Simulation summary

| crystal | symmetry | case | theory | remark | highest phonon wavenumber at q = 0 (without LO–TO splitting) [cm-1] | observed |
|---|---|---|---|---|---|---|
| MgHfAu4Zn2 | P4/mmm | - | MACE-MPA-0 (machine-learned potential) | without LO-TO splitting | 228 | - |
| KCuInGaTe4 | No. 82 | - | DFT (r2SCAN) | without LO-TO splitting | 209 | - |
| MnFeSn2 | Fm-3m | - | DFT (r2SCAN) | without LO-TO splitting | 148 | - |
| V8Rh | No. 139 | -1.2% uniaxial strain along [001] | DFT (r2SCAN) | without LO-TO splitting | 330 | - |
| SnTiS2Se2 | No. 156 | at 2 GPa | rVV10 | without LO-TO splitting | 329 | - |
| AgAsSe | Pnma | - | DFT-PBEsol | without LO-TO splitting | 255 | - |
| Sn4PbS2Se3 | Imm2 | - | DFT-PBEsol | without LO-TO splitting | 192 | - |
| Cd2SeTe | No. 122 | at 0.5 GPa | SevenNet-0+D3(BJ) (machine-learned potential) | without LO-TO splitting | 180 | - |
| Sc3Zr2TiCo6 | No. 65 | -2.4% biaxial strain in the (001) plane | DFT (r2SCAN) | doubtful; without LO-TO splitting | 285 | - |
| AgGaP2Se5S | No. 1 | - | r2SCAN+D3(BJ) | without LO-TO splitting | 531 | - |
| Mg3HgTe4 | No. 215 | - | WC | without LO-TO splitting | 264 | - |
| LaAuGa6 | No. 123 | -1% biaxial strain in the (100) plane | hybrid DFT (HSE06) | without LO-TO splitting | 262 | - |
| CaAl2Te4 | P4/nbm | - | DFT-PBEsol | without LO-TO splitting | 363 | - |
| Pb4GeSn3 | No. 35 | - | PET-MAD-S 1.6 (machine-learned potential) | without LO-TO splitting | 200 | - |
| TiHfS3Se | No. 156 | - | rVV10 | without LO-TO splitting | 328 | - |
| HgZn4SSe4 | No. 160 | -1% biaxial strain in the (10-10) plane | hybrid DFT (HSE06) | without LO-TO splitting | 320 | - |
| InY2Ag | No. 123 | - | DFT (r2SCAN) | without LO-TO splitting | 150 | - |
| Ta2MoVC4 | No. 25 | - | SevenNet-l3i5 (machine-learned potential) | without LO-TO splitting | 691 | - |
| NbIrCo2 | No. 123 | - | hybrid DFT (HSE06) | without LO-TO splitting | 263 | - |
| InGa5Sb4As2 | No. 1 | - | DFT (r2SCAN) | without LO-TO splitting | 252 | - |
| PdNi2Ge4 | No. 166 | +4.5% biaxial strain in the (0001) plane, other dimensions held | DFT-PBEsol | without LO-TO splitting | 243 | - |
| Rb2TeO2F4 | No. 87 | - | r2SCAN+D3(BJ) | without LO-TO splitting | 837 | - |
| Mn2GaBi3 | No. 115 | - | hybrid DFT (HSE06) | without LO-TO splitting | 143 | - |
| chalcopyrite copper aluminium disulphide | - | +1% uniaxial strain along [001] | DFT-PBEsol | without LO-TO splitting | 437 | unstrained CuAlS2 (I-42d): highest zone-centre phonon = 446 cm⁻¹ (single crystal, 300 K, Raman scattering) |
| Cs6B2AsP3 | No. 1 | - | DFT (r2SCAN) | without LO-TO splitting | 1126 | - |
| Ti4Co3Cu | No. 47 | +1.5% shear strain between [100] and [010] | PET-OMat-S (machine-learned potential) | without LO-TO splitting | 293 | - |
| Ni2Ga2Ge | P-3m1 | - | DFT-PBEsol | without LO-TO splitting | 262 | - |
| Al2Se5 | No. 12 | -2% uniaxial strain along [010] | DFT (LDA) | without LO-TO splitting | 452 | - |
| Ta6CSb | No. 148 | - | DFT-PBEsol | without LO-TO splitting | 696 | - |
| elemental sulfur | No. 67 | at 2 GPa | PET-OMat-S+D3(BJ) (machine-learned potential) | doubtful: it relaxed to a cell whose proportions differ from the given one's by over 8%; without LO-TO splitting | 742 | S (Fddd) at ambient pressure: highest zone-centre phonon = 477 cm⁻¹ (the highest of the modes with A_g symmetry, below 20 K, by vibrational spectroscopy) |
| Rb2K2HgP2 | No. 166 | - | DFT-PBEsol | without LO-TO splitting | 327 | - |
| CdGa2O4 | P-42m | - | DFT-PBEsol | without LO-TO splitting | 661 | - |